According to PBE, rhombohedral ordered Sr0.5Ca0.5O [R-3m] has a cell length a of 3.544 Å, a c lattice constant of 17.40 Å, a mass per unit volume of 4.203 g/cc, a nearest-neighbor distance averaged over all atoms of 2.485 Å, a minimum first-shell coordination distance d_min of Sr of 2.555 Å and a longest Sr bond length in the first coordination shell of 2.555 Å.
At the PBE+D3(BJ) level, triclinic SbI3Cl8 [P-1] (under uniaxial strain of +1% in the [100] direction) shows a cell length a of 7.178 Å, a b-axis length of 7.109 Å, a c lattice constant of 7.692 Å, a mass per unit volume of 3.385 g/cc, a nearest-neighbor distance averaged over all atoms of 2.448 Å and a minimum first-shell coordination distance d_min of I of 2.386 Å. When SbI3Cl8 (P-1) is measured, a = 7.09 Å (single crystal, single-crystal X-ray diffraction, on the paper's own axes).
At the rev-vdW-DF2 level, hexagonal CrTaAs2Cl2 [P-6m2] shows a cell length a of 3.094 Å, a c lattice constant of 27.24 Å, a mass per unit volume of 6.670 g/cc and a nearest-neighbor distance averaged over all atoms of 2.499 Å.
According to PBE, orthorhombic ordered Ba0.5Sr0.5RuO3 [Amm2] has a cell length a of 7.537 Å, a b-axis length of 3.281 Å, a c lattice constant of 10.47 Å, a mass per unit volume of 6.707 g/cc, a nearest-neighbor distance averaged over all atoms of 2.132 Å and a minimum first-shell coordination distance d_min of Sr of 2.553 Å.
At the PBEsol level, trigonal yttrium scandium indium nitride (YScInN3) [P3m1] shows a cell length a of 3.317 Å, a c lattice constant of 7.934 Å, a mass per unit volume of 6.386 g/cc, a nearest-neighbor distance averaged over all atoms of 2.302 Å, a minimum first-shell coordination distance d_min of In of 2.323 Å and a longest In bond length in the first coordination shell of 2.353 Å.
At the r2SCAN level, monoclinic tantalum niobium vanadium oxide (TaNb2VO10) [Pm] shows a cell length a of 5.389 Å, a b-axis length of 3.479 Å, a c lattice constant of 12.15 Å, a mass per unit volume of 4.212 g/cc, a nearest-neighbor distance averaged over all atoms of 1.811 Å and an angle β between the conventional lattice vectors a and c of 91.13 °.
At the PBEsol level, rhombohedral NiFe intermetallic [R-3m] shows a cell length a of 2.473 Å, a c lattice constant of 12.21 Å, a mass per unit volume of 8.821 g/cc and a nearest-neighbor distance averaged over all atoms of 2.473 Å. As measured, NiFe (tetrataenite, P4/mmm) has a density of 8.28 g/cm³.
According to rev-vdW-DF2, trigonal Sn2Si4C3Ge3 [P3m1] has a cell length a of 3.381 Å, a c lattice constant of 21.19 Å, a mass per unit volume of 4.778 g/cc and a nearest-neighbor distance averaged over all atoms of 2.132 Å.
According to PBE+U, SrMnGe3O9 [P-6c2] has a cell length a of 6.724 Å and a c lattice constant of 10.20 Å.
According to PBE, monoclinic ordered Si0.5Ge0.5 [C2/m] (biaxial ε∥ = -0.75%, (100) plane) has a cell length a of 13.18 Å, a b-axis length of 3.940 Å, a c lattice constant of 11.14 Å, a mass per unit volume of 3.829 g/cc, a nearest-neighbor distance averaged over all atoms of 2.395 Å and a minimum first-shell coordination distance d_min of Si of 2.364 Å.
According to r2SCAN, trigonal ordered ZnS0.625Se0.375 [P3m1] (under uniaxial strain of +2% in the [1-100] direction) has a cell length a of 3.931 Å, a c lattice constant of 25.33 Å, a mass per unit volume of 4.571 g/cc, a nearest-neighbor distance averaged over all atoms of 2.360 Å, a minimum first-shell coordination distance d_min of Se of 2.417 Å and a longest Se bond length in the first coordination shell of 2.458 Å.
According to PBE, YGaAlN3 [Cm] (-0.75% uniaxial strain along [001]) has a cell length a of 5.873 Å, a b-axis length of 10.28 Å, a c lattice constant of 5.190 Å, a mass per unit volume of 4.825 g/cc, a nearest-neighbor distance averaged over all atoms of 1.980 Å and a minimum first-shell coordination distance d_min of N of 1.893 Å.
According to PBE, orthorhombic Au2CuSn3 intermetallic [Cmc2_1] has a cell length a of 4.335 Å, a b-axis length of 22.68 Å, a c lattice constant of 5.452 Å, a mass per unit volume of 10.08 g/cc, a nearest-neighbor distance averaged over all atoms of 2.758 Å and a minimum first-shell coordination distance d_min of Au of 2.720 Å.
At the PBEsol level, Ti4Co5Ni [P4/mmm] shows a cell length a of 2.982 Å, a c lattice constant of 13.63 Å, a mass per unit volume of 7.467 g/cc, a nearest-neighbor distance averaged over all atoms of 2.484 Å, a minimum first-shell coordination distance d_min of Co of 2.443 Å and a longest Co bond length in the first coordination shell of 2.982 Å.
According to PBE, LiAgGeS3 [P21] (-1% biaxial strain in the (001) plane) has a cell length a of 6.762 Å, a b-axis length of 6.309 Å, a c lattice constant of 6.942 Å, a mass per unit volume of 3.629 g/cc, a nearest-neighbor distance averaged over all atoms of 2.301 Å and a minimum first-shell coordination distance d_min of Li of 2.405 Å.
According to PBE, orthorhombic Tb3Fe4Pb4 intermetallic [Immm] has a cell length a of 4.730 Å, a b-axis length of 7.078 Å and a c lattice constant of 14.62 Å.